Simulation summary

Calculations on ZrGe2O6 in C222 with rigid-ion Morse (force field) (remark: without LO-TO splitting) yield a highest-frequency Γ mode without LO–TO splitting of 1058 cm^-1.
With revPBE, we obtain for 2H-CuGaO2 (remark: without LO-TO splitting) a highest-frequency Γ mode without LO–TO splitting of 704 cm^-1. In experiments on CuGaO2 (rhombohedral delafossite, R-3m), the highest zone-centre phonon is 729 cm⁻¹ (Raman spectroscopy).
Calculations on rock salt BaSe in Fm-3m (at 1.5 GPa) with DFT (r2SCAN) (remark: without LO-TO splitting) yield a highest-frequency Γ mode without LO–TO splitting of 116 cm^-1. Experimentally, BaSe (Fm-3m) at ambient pressure has a highest zone-centre phonon of 100 cm⁻¹ (infrared reflection TO mode).
Calculations on Mg2CdZn3O6 in P3m1 with DFT-PBE (remark: without LO-TO splitting) yield a highest-frequency Γ mode without LO–TO splitting of 588 cm^-1.
With DFT-PBEsol, we obtain for ZrGeO4 in I-4m2 (remark: without LO-TO splitting) a highest-frequency Γ mode without LO–TO splitting of 717 cm^-1. In experiments on ZrGeO4 (I41/a), the highest zone-centre phonon is 802 cm⁻¹ (powder, Raman spectroscopy).
Calculations on SnSi2GeO8 in P1 with DFT-PBEsol (remark: without LO-TO splitting) yield a highest-frequency Γ mode without LO–TO splitting of 1127 cm^-1.
With DFT-PBE, we obtain for CoSi in Pmmn (remark: without LO-TO splitting) a highest-frequency Γ mode without LO–TO splitting of 385 cm^-1. Measurements on CoSi (P213) find a highest zone-centre phonon of 420 cm⁻¹ (single crystal, infrared reflectivity).
With MACE-MPA-0 (machine-learned potential), we obtain for Au3Ag5Sn8 in Pm (remark: without LO-TO splitting) a highest-frequency Γ mode without LO–TO splitting of 161 cm^-1.